CaPdAs [P63/mmc] by r²SCAN => shear modulus of elasticity 30 GPa, Young's modulus (Y) 79 GPa
TlPdGd [P-62m] by r²SCAN => shear modulus of elasticity 30.3 GPa, Young's modulus (Y) 82 GPa
MoO3 [P-1] by r2SCAN+rVV10 => shear modulus of elasticity 38 GPa, Young's modulus (Y) 94 GPa
VTiCSe [Pnma] by PBE => shear modulus of elasticity 108 GPa, Young's modulus (Y) 266 GPa
B2 OsSi by r²SCAN => shear modulus of elasticity 142 GPa, Young's modulus (Y) 372 GPa
TaHfC2 [R-3m] by PBE => shear modulus of elasticity 207 GPa, Young's modulus (Y) 499 GPa; vs experiment: TaHfC2 (alloy, Fm-3m): Young's modulus = 523.8 GPa
V2ZrB2 [Cmmm] by PBE => shear modulus of elasticity 106 GPa, Young's modulus (Y) 266 GPa
IrLiK2F6 [Fm-3m] by r²SCAN => shear modulus of elasticity 25 GPa, Young's modulus (Y) 65 GPa